DFT results

| Compound | Space group | Theory | Result | experiment |
|---|---|---|---|---|
| cubic BaTiO3 | Pm-3m | r²SCAN | atomic volume 12.7 A^3/atom | volume 13.14 Å³/atom (298 K, diffraction) |
| monoclinic K5AgPb3I12 | P2/m | HSEsol | calculated band-gap energy 3.47 eV | - |